NbN (space group Fm-3m); rev-vdW-DF2 (remark: doubtful); N(E) within ~0.2 eV of E$_F$ 0.454 states/eV per atom
TlGaSeTe (space group P4mm, tetragonal), P = 6 GPa; PET-OMAD-S (machine-learned potential); V/N 22.1 Å³ per atom
GeC (space group P3m1, trigonal), (0001) in-plane biaxial strain of -1.5%; DFT-PBEsol; reciprocal of the direction-averaged inverse hole effective mass 0.464 m_e; E$_{strain}$ 8.471 meV per atom; average in-plane stress (tensile positive) -7.847 GPa
zinc-blende GaP (space group F-43m), +1% uniaxial strain along [110]; PBE+D3 (remark: doubtful); conduction-band effective mass 0.32 m_e; vs experimental value: unstrained GaP (F-43m): electron mass = 0.254 m_e
vacancy-ordered double perovskite Rb$_2$SnBr$_6$; SevenNet-0 (machine-learned potential); ΔE$_f$ -1.35 eV per atom
Ge$_3$Si$_3$N$_8$ (space group P$\bar{6}$, hexagonal), uniaxial strain ∥ [1$\bar{1}$00]: -1.5%; hybrid DFT (HSE06); theoretical band gap 4.73 eV
Au$_5$Ag$_2$ (space group R$\bar{3}$m, rhombohedral), (0001) in-plane biaxial strain of -1.5%; PET-OMAD-S (machine-learned potential); V/N 16.6 Å³ per atom
L12 NaPb$_3$; vdW-DF-cx; V/N 29.3 Å³ per atom; vs experimental value: volume = 29.13 Å³/atom (diffraction)
CoPt2Ni (space group Cm); optB88-vdW; N(E) within ~0.2 eV of E$_F$ 1.242 states/eV per atom; mean Fermi speed 2.663 10⁵ m/s; spin polarization near the Fermi level -61.31 %; largest on-site spin moment 1.869 μB
In$_3$Ga$_2$P$_3$As$_2$ (space group Imm2, orthorhombic); DFT-PBEsol; V/N 24.2 Å³ per atom
Ge$_2$BiSb$_3$Te$_8$ (space group Cm, monoclinic), uniaxial strain ∥ [100]: -2.4%; DFT-PBEsol; E$_{strain}$ 2.857 meV per atom; tension-positive uniaxial stress -1.208 GPa
PbLaFe2O6 (space group R32); DFT-PBE; N(E) within ~0.2 eV of E$_F$ 0.343 states/eV per atom; spin polarization near the Fermi level -47.49 %; largest on-site spin moment 2.791 μB
ScGe$_2$SbSe$_5$ (space group P3m1, trigonal); DFT (LDA); reciprocal of the direction-averaged inverse hole effective mass 0.687 m_e
GeSi$_4$C (space group P3m1, trigonal), ε$_{biax}$ = +2% in the (0001) plane, all other strains zero; DFT-PBEsol (remark: doubtful); E$_{strain}$ 8.546 meV per atom
HfZrTi$_2$S$_8$ (space group C2/m, monoclinic); DFT-PBEsol; theoretical band gap 0.00 eV
Sn$_3$Ge$_3$N$_8$ (space group P$\bar{6}$, hexagonal); SevenNet-l3i5 (machine-learned potential); C$_{44}$ 43.86 GPa; Poisson's ratio (Hill) 0.304; empirical Vickers hardness estimate 7.786 GPa; isotropic aggregate V$_P$ 5.780 km/s; transverse sound velocity v$_t$ of the polycrystalline aggregate 3.070 km/s; Debye temperature from elastic constants 415.3 K
FeSbAs (space group Pmn21), +1% biaxial strain in the (001) plane; PET-OMAD-S (machine-learned potential) (remark: without LO-TO splitting); top zone-centre optical mode 299 cm-1
Ga$_6$AlSb$_2$As$_5$ (space group Cm, monoclinic); PBEsol+D3(BJ); reciprocal of the direction-averaged inverse hole effective mass 0.075 m_e
ReBiO$_4$ (space group Cmcm, orthorhombic); DFT (LDA) (remark: doubtful); lattice constant a 3.831 angstrom; unit-cell parameter b 14.96 angstrom; average nearest-neighbor distance 1.987 angstrom; vs experimental value: a = 3.839, b = 14.914, c = 5.534 Å (diffraction, on the paper's own axes)
B2 IrAl; AM05; mean Fermi speed 4.574 10⁵ m/s
Cs$_2$Al$_2$SO$_3$ (space group R$\bar{3}$m, rhombohedral); SevenNet-0 (machine-learned potential); ΔE$_f$ -2.24 eV per atom
Ba$_2$ZrTiO$_6$ (space group Fm$\bar{3}$m, cubic), P = 10 GPa; DFT (LDA); V/N 12.6 Å³ per atom
NiSe (space group P6$_3$mc, hexagonal); rev-vdW-DF2; ΔE$_f$ -0.17 eV per atom; vs experimental value: NiSe (phase not stated): formation enthalpy = -14.7 kcal/mol (precipitated)
rock-salt NdSe (space group Fm$\bar{3}$m, cubic); DFT (LDA); magnetic moment 1.91 μB per atom
sinoite (Si$_2$N$_2$O), (001) in-plane biaxial strain of -1%; HSE06@PBE; theoretical band gap 6.81 eV
CaTiB4C4 (space group P4/m); DFT (LDA); N(E) within ~0.2 eV of E$_F$ 0.136 states/eV per atom
zinc-blende InSb, uniaxial strain ∥ [110]: +1%; DFT-PBE; E$_{strain}$ 0.542 meV per atom; tension-positive uniaxial stress 0.495 GPa
Y$_2$PdInGe$_4$ (space group P4/mmm, tetragonal); DFT-PBEsol; N(E) within ~0.2 eV of E$_F$ 0.468 states/eV per atom
Hg$_3$STe$_2$ (space group P$\bar{3}$m1, trigonal); DFT-PBEsol; density 9.919 g/cm^3; average nearest-neighbor distance 2.880 angstrom; lattice constant a 4.115 angstrom; unit cell dimension c 10.15 angstrom; Hg-site bond length averaged over the 6 nearest neighbours 2.919 angstrom
Tl$_2$In$_2$IClBr$_2$ (space group P4mm, tetragonal), uniaxial strain ∥ [110]: -3.6%; DFT-PBE; theoretical band gap 1.41 eV
α-cristobalite SiO$_2$ (space group P4$_1$2$_1$2, tetragonal), P = 6 GPa; PBE+D3(BJ)-ATM; reciprocal of the direction-averaged inverse hole effective mass 1.825 m_e
WMoSe2Te2 (space group Imm2), +3% uniaxial strain along [001]; rSCAN; theoretical lowest direct band-gap energy E$_{dir}$ 0.988 eV